Simulation summary

Pb3Ti5 in P6_3/mcm, No. 193, +1.2% uniaxial strain along [0001] by r²SCAN -> volume 20.1 Å³/atom
C4H6N2O4 in P-1, No. 2, at 3 GPa by r2SCAN+D3(BJ)-ATM -> volume 7.8 Å³/atom; vs lab value: C4H6N2O4 (P-1) at ambient pressure: volume = 9.08 Å³/atom (150 K, diffraction)
Ge2PbCl7F in Cm by r2SCAN+rVV10 -> volume 28.0 Å³/atom
PtCoSi2 in Pmc2_1, No. 26 by GGA-PBEsol -> volume 13.1 Å³/atom
Al3Pt2 in P-3m1, No. 164 by GGA-PBEsol -> volume 15.9 Å³/atom
MoWO6 in P4/nmm, No. 129 by GGA-PBEsol -> volume 13.9 Å³/atom
BiNiPbF in P4/nmm, No. 129, +1.5% uniaxial strain along [001] by PET-OMAD-S (machine-learned potential) -> volume 20.1 Å³/atom
CuCo3Cr2 in P4/mmm, No. 123 by SevenNet-0 (machine-learned potential) -> volume 11.1 Å³/atom
NbCrMo2N4 in P-3m1, No. 164 by optB88-vdW -> volume 9.9 Å³/atom
HgAg3Ti4Zr4 in I4mm, No. 107 by r²SCAN -> volume 19.4 Å³/atom
delafossite CoPdO2, +2% uniaxial strain along [0001] by GGA-PBEsol -> volume 10.1 Å³/atom
InAlS2 in Cm by PET-OMAD-S (machine-learned potential) -> volume 23.5 Å³/atom